Computed values

## Ca₂O₆PbSn, slab cut parallel to the (010) plane, film thickness ~12 Å, plane indexed on the ordered lattice, Se replacing the outermost O atoms
HSE12 results
conduction band minimum below the vacuum level: 5.25 eV

## Al₃Co₃CuRu (P4mm, No. 99), v_Al (q = 0) defect (next to 9 Al, 1 Co and 4 Ru), supercell of 32 atoms
r2SCAN results
N(E) within ~0.4 eV of EF: 0.681 states/eV per atom
degree of spin polarisation around EF: -43.38 %
cell spin magnetic moment: 18.17 μ_B
max. atomic spin moment ms: 2.028 μ_B

## Y2Ru3CoSi4 (P-4m2), Fe substituting for Co, 1 in 4
HSE06 results
substitutional energy: 1.16 eV

## Mg₂Y (I4₁/amd, No. 141)
PBEsol results
average volume per atom: 25.6 Å³ per atom
measured: Mg2Y (P63/mmc): volume 25.65 Å³/atom (diffraction)

## La2Rh3ZnP4 (P-4m2), neutral Rh vacancy (5-fold site), 30-atom cell
r²SCAN+SOC results
N(E) within ~0.4 eV of EF: 0.341 states/eV per atom

## ordered Sn₀.₄Ge₀.₂Si₀.₄ (P1, No. 1), Ga_Sn defect (site 2 of 4), site fraction 1/12
HSE06 results
computed width of the largest electronic gap close to EF: 0.645 eV
computed energy gap between occupied and unoccupied states: 0.000 eV

## ordered CdS₀.₈Se₀.₂ (I4̄, No. 82)
LDA results
remark: doubtful: it includes the strain energy of another functional's geometry
ΔHf: -0.63 eV per atom

## In3GaTe10 (Cm)
HSE06+D3 results
computed bandgap energy: 1.31 eV

## NiP₃Sr₂Zn₂ (P6₃/mmc, No. 194), Cu_Zn defect, site fraction 1/12
PBEsol results
N(E) within ~0.4 eV of EF: 0.426 states/eV per atom

## AgAlSe2 (P-4m2), neutral Se vacancy, 32-atom cell, from the pure elements
r2SCAN results
ΔEf: 2.53 eV

## AgHf, slab cut parallel to the (001) plane, approximately 13 Å thick, with Ta on the outermost Hf sites
v2-sregTM results
electron work function: 4.69 eV

## B2 zirconium cobalt, Zr_Co (q = 0) defect, supercell of 32 atoms
PBEsol results
remark: not the ground state; doubtful: two programs disagree under PBEsol
cell spin magnetic moment: 2.11 μ_B
max. atomic spin moment ms: 0.765 μ_B

## silica (SiO₂) (C2/m, No. 12), Li_Si defect (site 1 of 2), site fraction 1/12
HSE06 results
computed width of the largest electronic gap close to EF: 3.863 eV
computed energy gap between occupied and unoccupied states: 0.985 eV
cell spin magnetic moment: 1 μ_B
max. atomic spin moment ms: 0.329 μ_B
measured: undoped SiO2 (amorphous): band gap 9.1 eV

## (100) CrIr surface (Cmmm, No. 65), 8.6 Å thick film
PBEsol results
electron work function: 4.74 eV

## GaNbZr (P4/nmm, No. 129), v_Nb (q = 0) defect, supercell of 24 atoms
LDA results
N(E) within ~0.4 eV of EF: 0.865 states/eV per atom

## Sn2Ge3C (Imm2), (100) surface, 3.9 Å film
HSE06 results
remark: doubtful: it includes the strain energy of another functional's geometry
surface energy: 0.52 J m-2

## CoPTe (Pca21), (010) surface, 5.8 Å film
PBEsol results
surface energy: 0.77 J m-2

## chalcopyrite AgGaS2 (I-42d), (110) surface, 16.0 Å film
PBEsol results
average nearest-neighbor distance ⟨dNN⟩: 2.313 Å
slab thickness between the outermost nuclei: 15.00 Å
minimum distance between any two atoms: 2.168 Å

## AlAu₃Ca₂Ga₄ (P4̄m2, No. 115)
r2SCAN results
lattice parameter along the a axis: 4.164 Å
unit cell dimension c: 11.45 Å

## AlCuPt₂ (P4/mmm, No. 123), In_Cu defect, 25% In doping
r2SCAN results
N(E) within ~0.4 eV of EF: 0.230 states/eV per atom

## (112̄0) ordered In₀.₂₅Al₀.₇₅P₀.₂₅As₀.₇₅ surface (P3m1, No. 156), 8.1 Å thick film
HISS results
computed min. direct gap: 2.581 eV

## (110) Al₅Cu₄Rh surface (P4/m, No. 83), 4.6 Å thick film
HISS results
remark: doubtful: it includes the strain energy of another functional's geometry
surface energy: 1.59 J m-2

## O₄TiW (P2₁, No. 4)
HSE06 results
computed bandgap energy: 0.47 eV

## alpha-B (R-3m), O substituting for B (7-fold site), 1 in 48
LDA results
remark: doubtful: the moment doesn't fit the electron count, so bands are partly filled on this k-mesh
cell spin magnetic moment: 0.851 μ_B
max. atomic spin moment ms: 0.144 μ_B

## Sn5Te6 (C2/m), (110) surface, 12.4 Å film
HSE06 results
electron work function: 4.75 eV

## ordered TiPtCuIn₀.₅Al₀.₅ (P4̄m2, No. 115), Hf_Ti defect (14-fold site), site fraction 1/8
r2SCAN results
substitutional energy: -0.27 eV

## (001) Ag₂CaMg₄ surface (P4₂/mnm, No. 136), 9.1 Å thick film
r2SCAN results
surface energy: 0.85 J m-2

## BaCu₆SeTe₆ (P2, No. 3), Bi_Te defect (site 2 of 4), 16.7% Bi doping
r²SCAN+D3(BJ) results
computed energy gap between occupied and unoccupied states: 0.000 eV

## Ta2W3C5 (P-6m2), neutral W vacancy (site 2 of 2), 40-atom cell
r2SCAN results
average outward displacement of the defect's nearest neighbors: 0.109 Å
largest host-atom relaxation distance: 0.117 Å

## Ge₃I₂S₂ (C2/m, No. 12), two-dimensional structure, layer count 2
GAM results
computed bandgap energy: 1.36 eV

## AgAu₄Pt (Cmc2₁, No. 36)
PET-OMAD-S (machine-learned potential) results
lowest optical phonon frequency at Γ (imaginary shown as negative): 36.30 cm^-1

## ordered Cd₀.₅Hg₀.₅VO₃ (P1, No. 1)
rev-vdW-DF2 results
remark: doubtful: the cell and its end members may not have kept one structure
formation energy referenced to the P1̄ phases of HgVO₃ and CdVO₃: -35.92 meV/atom